compound; space group; case; method; remark; result; lab value
As1 Nb1(100); I41md; film thickness 3.4 Å; PBEsol; doubtful: the cells may differ in a second way, such as a distortion that only some of them made, so their differences needn't come from the stated change; slab thickness d between the centres of the outermost atoms 4.929 angstrom; -
O4 Ti1 V1; I-4m2; -; PBE; -; V/N 11.3 Å³ per atom; -
ordered Mg0.25Zn0.75S(11-20); P3m1; film thickness 7.7 Å; PBEsol; -; E_vac − E_CBM 3.42 eV; -
ordered In0.5Al0.5N; R3m; Pb dopant on an Al site, 1 of 7 replaced; r2SCAN+D3(BJ); -; theoretical HOMO-LUMO gap 0.000 eV; -
HfMoCN; P3m1; -; PBE; -; K0 279 GPa; -
Al2In2PAs2Sb; Pmm2; -; PBE+D3(BJ); doubtful; hole effective mass mh* harmonically averaged over directions 0.344 m_e; -
C1 N2 Zr3(10-10); P-3m1; film thickness 8.5 Å; PBEsol; -; work function φ 3.62 eV; -
Au1 Cd1 Sb1; F-43m; neutral Cd self-interstitial, 24-atom cell, chemical potentials of the pure elements; PET-MAD-S 1.6 (machine-learned potential); -; defect formation energy 1.63 eV; -
Pt1 S2 Te2 Zr1; Pm; two-dimensional crystal, 1 ML; PBE; doubtful; work function φ 4.30 eV; -
defect chalcopyrite CdGa2S4; I-4; Si substituting for Ga (site 2 of 2), 10% Si; revPBE; -; "theoretical largest gap near EF 2.470 eV; theoretical HOMO-LUMO gap 0.000 eV"; undoped CdGa2S4 (I-4): band gap 3.44 eV
Ge2 Pt1; Pnnm; -; vdW-DF-cx; -; DOS within ~0.4 eV of EF 0.386 states/eV per atom; -
Al1 Ga1 In1 S1 Se2; -; two-dimensional crystal; r²SCAN; doubtful; E_vac − E_CBM 3.71 eV; -